Zn4Ag3 (space group I4/mmm) was studied in DFT-PBEsol, where its electronic DOS in a window of about ±0.2 eV centered on the Fermi energy equals 0.255 states/eV per atom.

Heusler TiCo2Al (space group Fm-3m) (+3.6% biaxial strain in the (001) plane) was studied in r²SCAN+SOC, where its electronic DOS in a window of about ±0.2 eV centered on the Fermi energy equals 0.339 states/eV per atom, its largest on-site spin moment equals 0.847 μB and its largest magnitude of the atomic orbital moment μL equals 0.022 μB. Experimentally, unstrained TiCo2Al (Fm-3m) has an ordered moment of 0.35 μB (for Co).